DFT results

Mg₄Te₃S (Pmm2) was studied in HSE06 with spin-orbit coupling where it matters, averaged at 300 K, over all directions, where its mean hole mass in HSE06 equals 0.73 mₑ.
a (111)-oriented Cu₁₆Mg₆Si₇ surface (Fm-3m) was studied in r2SCAN (remark: on the MgCu side of (111), next to Cu), where its barrier to splitting gaseous H2 in r2SCAN equals 0.418 eV, its energy of H2's fragments side by side in r2SCAN equals -0.61 eV and its transition-state energy for splitting H2 in r2SCAN equals 0.42 eV.
gallium sesquiselenide (Ga₂Se₃) (R-3m) was studied in r²SCAN+rVV10, where its exfoliation energy equals 19.2 meV/Å².
a (211)-oriented IrTi surface (P4/mmm) was studied in r2SCAN, where its work function equals 4.02 eV.
Within r²SCAN+rVV10, a (001)-oriented MoCsO₂F₃ surface (Imma) is found to have a surface energy of 0.23 J/m².
SnPtO₄ (P2/m) was studied in r2SCAN, where its magnetic moment equals 0.00 μB per atom.
Within r²SCANh, Zn₈Si₈Sb₃As₁₂P (C2) is found to have a calculated band gap of 1.60 eV.
a (112)-oriented Ir₄Ni₃Ta surface (I4/mmm) was studied in r2SCAN, where its surface energy equals 2.63 J/m².
NbTa₂Se₂S₄ (Cm) was studied in r²SCAN+D4, where its magnetic moment equals 0.00 μB per atom.
Within r2SCAN, MgP₂ (Pna2₁) is found to have a shear modulus of 25 GPa and a Young's modulus of 65 GPa.
Within HSE06, Ca₂AsO₃N (Pnma) is found to have a calculated least direct gap of 4.33 eV and a calculated band gap with spin-orbit coupling of 4.33 eV.
Within r²SCAN+rVV10, Cu2MoBr6 (C2/m) is found to have a largest atomic moment of 2.08 μB, a magnetisation of 0.00 T, a size of the spin polarisation at Fermi level of 0.00 % and a lead of parallel spins over the best other order of -17 meV per magnetic atom.
BiIn₂₇P₂₆ (F-43m) was studied in an optimally tuned hybrid (PBE-based), where its tuned share of exact exchange at short range equals 25.1 % and its spread of the Wannier function that it's tuned on equals 3.36 Å².
Within r2SCAN, ScBa₂LiO₄ (P4/mmm) is found to have a density of 4.77 g/cm³, an energy above competing phases of 81 meV/atom and a cohesive energy of 5.55 eV/atom.
NiSrF₆ (R-3m) was studied in r²SCAN+U, where its volume equals 12.1 Å³ per atom. Experimentally, it has a volume of 12.02 Å³/atom (diffraction).
Within r2SCAN, a (10-11)-oriented AlB2-type manganese diboride surface is found to have an adsorption energy of whole H2O in r2SCAN of -0.28 eV.